DFT results

BaCdF4 (barium cadmium fluoride) (#166) by DFT (PBE) → lowest q = 0 optical phonon frequency ν_opt (minus sign if imaginary) 45.34 cm⁻¹
Al3GaN4 (Pm-3m), +2.25% biaxial strain in the (001) plane by HSE06@PBE → calculated band gap 2.8 eV [lab value: Al3GaN4 (alloy, P63mc): band gap 5.2 eV (film, doped, 295 K, photoluminescence)]
Ru3IrO8 (C2/m), -0.75% biaxial strain in the (001) plane by GFN1-xTB (tight binding) → volume 11 Å3/atom
hexagonal Ge2Sb2Te5 by HSE06 hybrid DFT → calculated lowest direct bandgap 0.640 eV [lab value: optical gap 0.5 eV (hexagonal)]
ZrI4 (P-43m), +2% biaxial strain in the (001) plane by rev-vdW-DF2 (remark: doubtful) → hole conductivity effective mass (directional harmonic mean) 1.267 m_e
AlBN2 (#156), (0001) in-plane biaxial strain of +1.5% by PW91 → total energy per atom referenced to zero strain 6.148 meV/atom, average in-plane stress (tensile positive) 7.633 GPa
Pb3SnTi2O9 (lead tin titanium oxide) (#123) by r2SCAN meta-GGA → ΔEf -2.2 eV atom⁻¹
TiGeO4 (#65) by SevenNet-0 (machine-learned potential) → volume 10 Å3/atom
Zr5Al2C3 (zirconium aluminum carbide) (#166), under uniaxial strain of -0.8% in the [0001] direction by DFT (PBEsol) → volume 16 Å3/atom
WMo3Se4Te4 (#156) by r²SCAN+rVV10 (remark: doubtful: it includes the strain energy of another functional's geometry) → ΔEf -0.4 eV atom⁻¹
CdSn5O6 (cadmium tin oxide), 2D form, keeping the MgSn5O6 lattice by DFT (PBEsol) → average nearest-neighbor distance 2.197 Å, vertical distance between the top and bottom atoms 2.487 Å, average Cd-site bond length (4 nearest neighbors) 2.172 Å
K3Cu3As2 (potassium copper arsenide) (#166), (0001) in-plane biaxial strain of -3% by DFT-LDA → hole conductivity effective mass (directional harmonic mean) 0.444 m_e, total energy per atom referenced to zero strain 8.021 meV/atom, average in-plane stress (tensile positive) -2.040 GPa
B20 RuSi by rSCAN → calculated band gap 0.3 eV [lab value: band gap 0.26 eV (electrical transport)]
wurtzite InSb by DFT (PBEsol) → volume 35 Å3/atom [lab value: InSb (F-43m): volume 33.98 Å³/atom (diffraction)]
Mg4SiGe (P4/mmm) by PET-MAD-S 1.6+D3(BJ) (machine-learned potential) → lowest q = 0 optical phonon frequency ν_opt (minus sign if imaginary) 149.5 cm⁻¹
Ti2PtPdSi4 (Pm), -1.2% biaxial strain in the (100) plane by DFT (PBE) → volume 16 Å3/atom
intermetallic Ta2ZnSn (#47), (001) in-plane biaxial strain of +1.6% by PET-OMAD-S (machine-learned potential) (remark: without LO-TO splitting) → highest optical phonon frequency at Γ 195 cm⁻¹
SnPb2Ge3 (tin lead germanide) (#119), (001) in-plane biaxial strain of +1.5% by PBE+D3(BJ) → DOS within ~0.2 eV of EF 0.167 states/eV per atom
HfV3O8 (hafnium vanadium oxide) (#6) by DFT (PBEsol) (remark: doubtful) → maximum site-projected spin moment 1.108 μ_B
intermetallic CoPt (#221) by DFT (PBEsol) → net spin moment 1.2 μB/atom [lab value: CoPt (tetragonal, P4/mmm): saturation moment per atom 1.18 μB (low temperature)]
alpha-BeCl2 (#72) by PBE+D3(BJ) → average electron effective mass 0.66 m_e
InGa3Al2N6 (indium gallium aluminum nitride) (#8), (001) in-plane biaxial strain of +1% by DFT (PBE) → first-shell In bond distance (max.) 2.160 Å, strain perpendicular to the (001) plane -0.733 %
Hf3Nb5N8 (hafnium niobium nitride) (#42), (001) in-plane biaxial strain of -3% by DFT (PBEsol) → lattice parameter a 5.832 Å, cell length b 10.65 Å, cell length c 10.63 Å, crystallographic density Dx 11.19 g/cm3, average nearest-neighbor distance 2.161 Å, distance from nitrogen to the closest atom in its first coordination shell 2.151 Å
intermetallic FeCo3 (#25), (001) in-plane biaxial strain of -1% by EAM (force field) → volume 11 Å3/atom